DFT results

Ni5Al4Si in P4/mmm, No. 123 by r2SCAN (remark: without LO-TO splitting) -> highest Γ-point phonon frequency 373 1/cm
LiBiW2O8 in I-4, No. 82 by r2SCAN -> formation energy per atom -2.1 eV/atom
InAlTe2 in Cc by mBJ -> theoretical smallest direct gap 0.425 eV
Au3PS4 in P-43m by r2SCAN-L -> formation energy per atom 0.0 eV/atom
SnSbAsO6 in P312, No. 149 by HSE06 -> ΘD (elastic) 413.7 K
Ti2Os3P2 in R3m, No. 160 by r2SCAN-L -> formation energy per atom -0.4 eV/atom
TiS2 in P42/mnm, No. 136, at 4 gigapascals by HISS (remark: doubtful) -> theoretical bandgap energy 0.5 eV [lab value: TiS2 (P-3m1): band gap = 0.3 eV (give or take 0.1, an indirect gap, at an unstated temperature, by angle-resolved photoemission, on a nearly stoichiometric sample)]
V2Se in P4/nmm, No. 129 by r2SCAN -> density of states within about 0.4 eV of the Fermi energy 0.749 states/eV per atom
Nb8Ir in I4/mmm by PBEsol -> lowest zone-centre optic mode frequency (negative when imaginary) 104.5 1/cm
Zr4TiGa in P4/mmm by r2SCAN+SOC -> density of states within about 0.2 eV of the Fermi energy 1.056 states/eV per atom
SnH in P-3m1, No. 164 by HSE06 -> theoretical bandgap energy 0.7 eV
beta-cristobalite SiO2 in I-42d, No. 122, +1% axial strain in the [110] direction by PBEsol -> E_strain 0.084 meV atom⁻¹, longitudinal stress in uniaxial tension (+) or compression (−) 0.468 GPa
Ta2O5 in Pmmn, +3% biaxial strain in the (001) plane by PBEsol -> relative permittivity εr (electronic contribution, averaged over directions) 5.457, directionally averaged long-wavelength refractive index 2.336 [lab value: unstrained Ta2O5 (phase not stated): electronic permittivity = 4.84 (refractive index squared), refractive index = 2.24 (single crystal, at 514.5 nm)]
LaNiZn in P4/nmm, No. 129 by optB88-vdW -> formation energy per atom -0.4 eV/atom
Ga3AlP3Sb in Cm, No. 8 by DD-r2SCANH -> theoretical bandgap energy 1.5 eV
Cd5HgSe4Te2 in P3m1, No. 156, +1.5% axial strain in the [11-20] direction by M06-2X -> theoretical bandgap energy 2.9 eV
Cu2GeSSe2 in Cmc21 by MACE-MPA-0 (machine-learned potential) (remark: without LO-TO splitting) -> highest Γ-point phonon frequency 290 1/cm
Al2MoVN4 in P3m1, No. 156 by r2SCAN -> calculated density 5.919 g/cc, average distance from each atom to its closest neighbor 2.042 Å, a-axis length 2.828 Å, lattice constant c 10.40 Å, average Al-site bond length (6 nearest neighbors) 2.046 Å
BaSr7Si16 in Pm, No. 6 by vdW-DF3-opt1 (remark: doubtful: it includes the strain energy of another functional's geometry) -> formation energy per atom -0.4 eV/atom
tetragonal WO3 in P4/ncc, No. 130, -1.5% axial strain in the [110] direction by PET-OMAD-S (machine-learned potential) (remark: without LO-TO splitting) -> highest Γ-point phonon frequency 1051 1/cm
TaVN2 in Pmm2 by r2SCAN -> cell volume per atom 10 Å³/atom
BaCaCuGa in R3m, No. 160 by r2SCAN+rVV10 -> formation energy per atom -0.2 eV/atom
Cs2BaMg2S4 in C2/m, No. 12 by DD-RSH-CAM -> theoretical smallest direct gap 4.604 eV
HgMg3TeSe3 in Amm2, No. 38 by LDA -> effective mass of electrons 0.11 m₀
ZrGe in Cmcm, No. 63 by HISS+SOC -> theoretical bandgap energy 0.0 eV [lab value: ZrGe (Pnma): band gap = 0 eV (metallic, no gap)]
NbWO4 in Pm, No. 6 by rVV10 -> cell volume per atom 12 Å³/atom
K2FeGeTe4 in I-42m, No. 121 by r2SCAN -> formation energy per atom -0.6 eV/atom
Cs2TeCl4I2 in I4/mmm, No. 139 by TM -> cell volume per atom 35 Å³/atom
Zr2Al3Ge in Pmm2 by MACE-MPA-0 (machine-learned potential) (remark: without LO-TO splitting) -> highest Γ-point phonon frequency 472 1/cm
CaNb2O6 in C2/m, No. 12, (001) biaxial strain, ε = +0.5% by HSE06 -> theoretical smallest direct gap 5.346 eV, E_strain 0.483 meV atom⁻¹, mean in-plane normal stress in the tension-positive convention 1.135 GPa
PbCl4 in C2/c, at 1.5 GPa by MACE-MPA-0+D3(BJ) (machine-learned potential) -> cell volume per atom 27 Å³/atom [lab value: PbCl4 (C2/c) at ambient pressure: volume = 30.40 Å³/atom (150 K, diffraction)]
YTi5Al4 in P4/mmm, No. 123 by PBEsol -> cell volume per atom 17 Å³/atom